SiGeS2Se2 (P21, #4); BEEF-vdW; volume: 29 Å³ per atom
Hg3GeO4 (P1); r2SCAN+D3(BJ) (remark: doubtful); hole mass (harmonic mean over directions): 1.127 m_e
InScO3 (P63/mmc, #194); DFT-LDA; calculated smallest direct gap: 2.547 eV
PdAuCu2 (R3m, #160); N12; volume: 14 Å³ per atom
ZnBiS2Cl (C2/m, #12); HSE06 hybrid DFT; calculated band gap: 3.0 eV
15R-SiC (R3m); r2SCAN meta-GGA; lattice constant a: 3.078 Å; lattice constant c: 37.77 Å; density: 3.222 g/cm³; mean distance to the nearest neighbour: 1.885 Å; shortest distance from Si to its first shell of neighbours: 1.884 Å; longest distance from Si to its first shell of neighbours: 1.894 Å [experiment: a = 3.08, c = 37.82 Å (15R), density = 3.21 g/cm³ (15R)]
BaCaZnTe3 (Cmcm, #63); r2SCAN meta-GGA; lowest optical phonon at the zone centre (negative if imaginary): 29.32 cm⁻¹; mean electronic relative permittivity: 6.391; long-wavelength refractive index (mean over directions): 2.528
AuTlBr4 (C2/m, #12), biaxial ε∥ = -2.25%, (010) plane; r2SCAN+rVV10; energy relative to the unstrained cell: 3.770 meV/atom; mean in-plane stress, positive in tension: -0.861 GPa
TaOBr2I (C2/m, #12); HSE06+D3(BJ) (remark: doubtful); mean electron effective mass: 3.17 electron masses
RaSrBr4 (R-3m, #166), biaxial ε∥ = +3%, (0001) plane; r2SCAN meta-GGA; volume: 38 Å³ per atom
YInO3 (Pna21, #33), at the lattice parameters of BiInO3; DFT (PBEsol); lowest optical phonon at the zone centre (negative if imaginary): 87.66 cm⁻¹; mean electronic relative permittivity: 4.875; long-wavelength refractive index (mean over directions): 2.208
CsAcS2 (P63/mmc, #194); r2SCAN meta-GGA; formation energy: -2.2 eV per atom
CdHg2Zn2S5 (R3m, #160); HSE06 hybrid DFT; calculated band gap: 1.3 eV
NaLaAuSb (F-43m); DFT (PBEsol); bulk modulus: 54 GPa
InAl5As3Sb3 (P3m1, #156), biaxial ε∥ = -0.5%, (11-20) plane; PET-OMAD-S (machine-learned potential) (remark: without LO-TO splitting); highest zone-center phonon frequency: 357 cm⁻¹
ZrSe (P63/mmc, #194); DFT (PBEsol) (remark: doubtful); mean Fermi velocity: 3.813 10⁵ m/s
In3Ga2Al2As7 (R3m, #160); r2SCAN meta-GGA; density: 5.002 g/cm³; mean distance to the nearest neighbour: 2.492 Å; lattice constant a: 4.141 Å; lattice constant c: 71.23 Å; mean distance from the As site to its 4 nearest neighbours: 2.540 Å
Ba3Sc2ZrO9 (P-3m1, #164), biaxial ε∥ = +4.5%, (11-20) plane; rMS-RPBEl; calculated band gap: 0.0 eV
Cs2SrMnI2Br4 (I4/mmm); r2SCAN meta-GGA; volume: 40 Å³ per atom
Ta3N (P-6m2, #187); PET-MAD-S 1.6 (machine-learned potential); volume: 15 Å³ per atom
Zr3Au (P4/mmm, #123); HSE06 hybrid DFT; volume: 22 Å³ per atom [experiment: Zr3Au (Pm-3n): volume = 20.64 Å³/atom (diffraction)]
CdZn2S2Se (C222, #21), +1.5% biaxial strain in (001), no Poisson relaxation; DFT (PBEsol); energy relative to the unstrained cell: 4.336 meV/atom; mean in-plane stress, positive in tension: 2.274 GPa
Yb2ScInO (P4/mmm); HSE06 hybrid DFT; volume: 21 Å³ per atom
Ga5P4Sb (Cm); HSEsol; volume: 21 Å³ per atom
NaAlHfO4 (I-4); r2SCAN+rVV10 (remark: doubtful: it includes the strain energy of another functional's geometry); formation energy: -3.1 eV per atom
LaYGaAl (Amm2, #38); HSE06 hybrid DFT; calculated band gap: 0.0 eV
In2GaAlN4 (P-42m, #111), biaxial ε∥ = -2%, (001) plane; HSE06 hybrid DFT; calculated band gap: 1.9 eV
Pb4STe3 (C2/m, #12); r2SCAN meta-GGA; formation energy: -0.5 eV per atom
GaAl4As5 (I-4, #82); r2SCAN meta-GGA; volume: 23 Å³ per atom
CrAg5 (Cmmm, #65); AM05 (remark: doubtful: it includes the strain energy of another functional's geometry); formation energy: 0.2 eV per atom
GaAlN2 (P4/mmm); HSE06 hybrid DFT; calculated smallest direct gap: 3.728 eV
KAlSiO4 (I-4), +2.4% biaxial strain in the (110) plane; MACE-MPA-0 (machine-learned potential); energy relative to the unstrained cell: 5.804 meV/atom; mean in-plane stress, positive in tension: 2.392 GPa